Computed values

Ti3Cr2 (I4/mmm) was studied in GGA-PBEsol, where its V/N equals 14.1 Å3/atom.
Within r²SCAN, In4BiAs2Sb (C222) (ordered variant in C222) is found to have a V/N of 32.5 Å3/atom.
Mg2SnZnO4 (P2/m) (pressure: 8 GPa) was studied in MACE-MPA-0 (machine-learned potential), where its V/N equals 11.0 Å3/atom.
CaZrIrAl (F-43m) was studied in rSCAN, where its V/N equals 18.1 Å3/atom.
Within GGA-PBEsol, URh2Si2 (Fmmm) is found to have a V/N of 15.7 Å3/atom. In experiments on URh2Si2 (I4/mmm), the volume is 16.10 Å³/atom (diffraction).
BaPtSi3 (I4mm) (-4.5% biaxial strain parallel to (001)) was studied in revTPSS, where its V/N equals 18.2 Å3/atom.
UO2Br (Cmcm) (uniaxial strain ∥ [100]: +2.4%) was studied in MACE-MPA-0+D3(BJ) (machine-learned potential), where its V/N equals 20.9 Å3/atom. Experimentally, unstrained UO2Br (Cmcm) has a volume of 20.63 Å³/atom (diffraction).
kyanite (Al2SiO5) (P-1) (uniaxial strain ∥ [010]: +1.5%) was studied in r²SCAN, where its V/N equals 9.2 Å3/atom. When unstrained Al2SiO5 (P-1) is measured, the volume is 9.14 Å³/atom (diffraction).
Within r²SCAN, RbKSnCl6 (I-4) is found to have a V/N of 28.8 Å3/atom.
MgV2Se4 (C2/m) was studied in GGA-PBEsol, where its V/N equals 18.5 Å3/atom.
HfTa2Zn3 (P4/mmm) was studied in GGA-PBEsol, where its V/N equals 16.1 Å3/atom.
Ni2In-type MnFeGe (uniaxial strain ∥ [1-100]: +2%) was studied in GGA-PBEsol, where its V/N equals 11.9 Å3/atom.